Simulation summary

[WC] rhombohedral magnesium germanium nitride (R3m), (0001) in-plane biaxial strain of +1.6%: energy relative to the unstrained cell = 5.681 meV/atom, mean in-plane stress, positive in tension = 4.571 GPa
[HSE06+D3(BJ)-ATM] tetragonal LuSiGeNbO8 (I-4m2): calculated band gap = 4.4 eV
[GGA-PBEsol] tetragonal CuAgCl2 (P4/mmm), lattice parameters set to NaAgCl2 values: lowest optical phonon at the zone centre (negative if imaginary) = -124.3 cm⁻¹
[GGA-PBEsol] rhombohedral ordered Mg0.2Zn0.8S (R3m), (0001) in-plane biaxial strain of -3%: hole mass (harmonic mean over directions) = 0.474 m_e, energy relative to the unstrained cell = 17.44 meV/atom, mean in-plane stress, positive in tension = -4.676 GPa
[GGA-PBE] orthorhombic CaGa (Cmcm): density = 3.477 g/cm³, mean distance to the nearest neighbour = 2.930 Å, lattice constant a = 4.115 Å, lattice constant b = 11.53 Å, lattice constant c = 4.420 Å, mean distance from the Ga site to its 2 nearest neighbours = 2.708 Å [observed: a = 4.193, b = 11.447, c = 4.385 Å (diffraction, on the paper's own axes)]
[r²SCAN] L12 Ni3Fe (Pm-3m), (001) in-plane biaxial strain of -1.5%: density of states at the Fermi level = 0.617 states/eV per atom, mean Fermi velocity = 3.891 10⁵ m/s, spin polarisation near the Fermi level = -58.83 %, largest spin moment on one atom = 3.163 μB, energy relative to the unstrained cell = 4.275 meV/atom, mean in-plane stress, positive in tension = -4.552 GPa [observed: unstrained Ni3Fe (Cu3Au type, Pm-3m): ordered moment 2.99 μB (for Fe, ordered state)]
[BLYP] MnZnSe2 (P3m1), -2.4% biaxial strain in the (11-20) plane: net moment = 1.2 μB per atom
[r²SCAN] rhombohedral AlGaO3 (R3c), biaxially strained by +3.6% in the (0001) plane, cell otherwise fixed: lowest optical phonon at the zone centre (negative if imaginary) = 170.5 cm⁻¹, mean electronic relative permittivity = 3.681, long-wavelength refractive index (mean over directions) = 1.919, birefringence (extraordinary less ordinary index) = -0.050
[GGA-PBEsol] monoclinic Zn4S3O (Cm), (010) in-plane biaxial strain of -1.2%: volume = 17 Å³ per atom
[PBE0] PbHgSSe (P3m1): calculated smallest direct gap = 1.534 eV
[EAM (force field)] monoclinic TaW7 (C2/m): volume = 16 Å³ per atom
[GGA-PBE] SnSiO4 (Pmma): volume = 23 Å³ per atom
[GGA-PBEsol] CsKBr2 (P-3m1), +1.5% biaxial strain in the (0001) plane (remark: without LO-TO splitting): top optical phonon = 120 cm⁻¹
[GGA-PBEsol] HfTiSi4 (Amm2), +1.5% uniaxial strain along [100], other dimensions held: mean distance to the nearest neighbour = 2.543 Å, shortest distance from Si to its first shell of neighbours = 2.421 Å, longest distance from Si to its first shell of neighbours = 2.778 Å
[GGA-PBEsol] HfTiNbN3 (P-3m1): volume = 10 Å³ per atom
[SevenNet-l3i5 (machine-learned potential)] cubic MgZnGa4O8 (F-43m) (remark: without LO-TO splitting): top optical phonon = 644 cm⁻¹
[SevenNet-l3i5 (machine-learned potential)] monoclinic AgIn (Pm), (001) in-plane biaxial strain of +0.8%: energy relative to the unstrained cell = 0.262 meV/atom, mean in-plane stress, positive in tension = 0.239 GPa
[r²SCAN] trigonal Ga3Sb2As (P3m1): density = 5.437 g/cm³, mean distance to the nearest neighbour = 2.554 Å, lattice constant a = 4.236 Å, lattice constant c = 10.37 Å, mean distance from the Sb site to its 4 nearest neighbours = 2.626 Å
[r²SCAN] cubic Ba2TiRuO6 (Fm-3m): volume = 13 Å³ per atom
[GW (G0W0@PBE)] rhombohedral Li2SnMoO6 (R3): calculated band gap = 3.4 eV
[PBE+D3(BJ)] monoclinic HfPtS2Se2 (C2/m): mean distance from the Hf site to its 6 nearest neighbours = 2.581 Å
[GGA-PBEsol] tetragonal CoNi2Al3 (P4/mmm), under +2.25% shear between [100] and [001]: mean distance to the nearest neighbour = 2.451 Å, shortest distance from Ni to its first shell of neighbours = 2.457 Å, longest distance from Ni to its first shell of neighbours = 2.503 Å
[HSE06@PBE] orthorhombic Al3As2Sb (Imm2), +2% uniaxial deformation along [010]: calculated band gap = 1.5 eV
[PET-OMAD-S+D3(BJ) (machine-learned potential)] rhombohedral ordered AlTe0.5Se0.5 (R3m): lowest optical phonon at the zone centre (negative if imaginary) = 25.16 cm⁻¹